WC gives a (100) slab of SiTi (thickness ≈ 10 Å, Al substituted for the outermost Si) a calculated VBM–CBM gap of 0.00 eV. RPBE gives the (10-10) facet of 3R-CuInO2 (4.8 Å thick) a calculated VBM–CBM gap of 0.00 eV. HSE06@PBE predicts that a nanosheet of MoSeTe (P-3m1, trigonal) (2L) has a calculated VBM–CBM gap of 1.05 eV. r²SCAN gives NbO4V (Pmma, orthorhombic) a calculated VBM–CBM gap of 0.00 eV. revPBE predicts that the (10-10) facet of hcp Ag (P6_3/mmc, hexagonal) (7.5 Å thick) has a calculated VBM–CBM gap of 0.00 eV. In the lab, bulk Ag (phase not stated) shows a band gap of 0 eV (a metal, no gap). DFT-LDA predicts that the (001) facet of wolframite-type O4ScTa (P2/c, monoclinic) (10.1 Å thick) has a calculated VBM–CBM gap of 3.23 eV. GGA-PBE predicts that the (110) facet of Cl4I2Li3Na3 (P2/m, monoclinic) (3.5 Å thick) has a calculated VBM–CBM gap of 4.01 eV. HSE06@PBE predicts that AlAs5Ga2In2 (P1, triclinic) has a calculated VBM–CBM gap of 1.11 eV. GGA-PBEsol gives the (100) surface of SiGeO4 (Cmmm) (9.2 Å film) a calculated VBM–CBM gap of 2.18 eV. HSE06@PBE predicts that S3Sb2 (Pnma, orthorhombic) has a calculated VBM–CBM gap of 1.71 eV. As measured, it has a band gap of 1.7 eV (orthorhombic stibnite, single crystal, optical absorption). r²SCAN gives the (11-20) facet of CdHgSTe (R3m, rhombohedral) (6.7 Å thick) a calculated VBM–CBM gap of 1.28 eV. r2SCAN+D3(BJ) gives InGaSe2 (P3m1) a calculated VBM–CBM gap of 0.76 eV. DFT-LDA predicts that the (010) facet of N2OSi2 (Cmc2_1, orthorhombic) (11.0 Å thick) has a calculated VBM–CBM gap of 3.10 eV. DFT-LDA predicts that a nanosheet of GeSb2SeTe3 (R3m, rhombohedral) (layer count 1) has a calculated VBM–CBM gap of 0.26 eV. GGA-PBE gives the (100) surface of CrB-type CaSi (Cmcm) (13.5 Å film) a calculated VBM–CBM gap of 0.00 eV. HSE gives rocksalt NY (Fm-3m, cubic) a calculated VBM–CBM gap of 1.13 eV. As measured, NY (Fm-3m) has a band gap of 1.5 eV. PBE+D3(BJ) predicts that a nanosheet of SeZn (P4/nmm, tetragonal) (4L) has a calculated VBM–CBM gap of 1.69 eV. When bulk SeZn (zincblende, F-43m) is measured, the band gap is 2.7 eV (298 K). PBE0@PBE predicts that a nanosheet of HfPt2S6 has a calculated VBM–CBM gap of 3.09 eV. GGA-PBE predicts that the (100) facet of AgAs2CoSr (P4/nmm, tetragonal) (4.4 Å thick) has a calculated VBM–CBM gap of 0.00 eV. r²SCAN gives the (11-20) facet of N3Nb2Ta (P-6m2, hexagonal) (5.9 Å thick) a calculated VBM–CBM gap of 0.00 eV. GGA-PBE gives SnGeSi2O8 (P1) a calculated VBM–CBM gap of 3.08 eV. r2SCAN+D3(BJ) gives the (010) facet of Al2As2InSb (Imm2, orthorhombic) (8.5 Å thick) a calculated VBM–CBM gap of 0.79 eV. HSE gives HfO8Ti2Zr (Imm2, orthorhombic) a calculated VBM–CBM gap of 3.94 eV. GW (G0W0 from PBE) predicts that ordered In0.5Ga0.5N (Pmc2_1, orthorhombic) has a calculated VBM–CBM gap of 1.19 eV. In experiments on In0.5Ga0.5N (alloy, wurtzite, P63mc), the band gap is 1.75 eV (film, 295 K, optical absorption). GGA-PBE gives the (11-20) surface of LaAuO2 (R-3m) (5.8 Å film) a calculated VBM–CBM gap of 1.99 eV. r²SCAN gives the (100) facet of Hf3N6Nb2Ti (C2/m, monoclinic) (20.0 Å thick) a calculated VBM–CBM gap of 0.00 eV. r²SCAN predicts that Mg3Al2Cd2 (Cm) has a calculated VBM–CBM gap of 0.00 eV. GW (G0W0 from PBE) gives ordered Sc0.75Al0.25N (Pmmm, orthorhombic) a calculated VBM–CBM gap of 1.22 eV. vdW-DF-cx gives the (101) facet of SiZr2 (I4/mcm, tetragonal) (10.3 Å thick) a calculated VBM–CBM gap of 0.00 eV. In the lab, bulk SiZr2 (tetragonal, I4/mcm) shows a band gap of 0 eV (metallic, no gap). GGA-PBE gives Al12Cu3Pt (Im-3m, cubic) a calculated VBM–CBM gap of 0.00 eV. RPBE gives the (100) surface of ε-Ag3Sn (Pmmn) (12.2 Å film) a calculated VBM–CBM gap of 0.00 eV. When bulk Ag3Sn (Pmmn) is measured, the band gap is 0 eV (a metal, no gap). r²SCAN gives GeMgN2 (P3m1, trigonal) a calculated VBM–CBM gap of 0.55 eV. In the lab, GeMgN2 (Pna21) shows a band gap of 4.28 eV (film, optical transmittance).